First-principles data

| Crystal | Symmetry | Case | experiment | Theory | Remark | Result |
|---|---|---|---|---|---|---|
| Ir$_2$Si$_3$ | No. 194 | - | - | r2SCAN+rVV10 | - | calculated E$_{gap}$ 0.00 eV |
| wurtzite AlN | P63mc | - | AlN (F-43m): highest zone-centre phonon 646 cm⁻¹ (film, infrared spectroscopic ellipsometry) | MEAM (force field) | without LO-TO splitting | ω$_{max}$(Γ) 803 1/cm |
| LaZnAl$_3$ | No. 119 | - | - | r²SCAN | - | ρλ product along [001] 30.84 10⁻¹⁶ Ω m² |
| ZrPtZn$_2$ | No. 63 | - | - | MACE-MPA-0 (machine-learned potential) | doubtful: it relaxed to a cell whose proportions differ from the given one's by over 8% | polycrystalline shear modulus in the Voigt-Reuss-Hill approximation 36.23 GPa; modulus of elasticity (Hill average) 98.48 GPa; Poisson's ratio (Voigt–Reuss–Hill average) 0.359; polycrystalline P-wave velocity 4.024 km s⁻¹; polycrystalline shear wave velocity 1.888 km s⁻¹; elastic-constant Debye temperature T$_D$ 245.9 K |
| ZnAlBSe$_4$ | No. 82 | at the lattice parameters of ZnAlBS$_4$ | - | PBEsol | without LO-TO splitting | ω$_{max}$(Γ) 646 1/cm |
| PbHg$_2$ZnS$_4$ | No. 121 | - | - | PBEsol | - | electron band mass 0.34 m₀ |
| CoPdSi | No. 216 | - | - | SOGGA | without LO-TO splitting | ω$_{max}$(Γ) 389 1/cm |
| ordered Hf$_{0.25}$Zr$_{0.75}$B | No. 8 | - | - | r2SCAN+SOC | doubtful: it includes the strain energy of another functional's geometry | mixing enthalpy with respect to Cmcm HfB and Cmcm ZrB 3.084 meV per atom |
| Ti$_2$AgZnGa$_2$ | No. 187 | under 12 GPa pressure | - | PBEsol | - | average volume per atom 14.2 Å³/atom |
| 2H-WS$_2$ | - | - | volume 17.68 Å³/atom (diffraction) | r2SCAN+rVV10 | - | average volume per atom 18.1 Å³/atom |
| WMoSi | No. 59 | - | - | WC | - | mean density of states in a window of roughly ±0.2 eV centred on E$_F$ 0.483 states/eV per atom |
| Mn$_5$Ge | No. 164 | - | - | LDA | - | mean density of states in a window of roughly ±0.2 eV centred on E$_F$ 1.295 states/eV per atom; spin polarization near the Fermi level 30.19 %; maximum local spin moment 0.645 Bohr magnetons |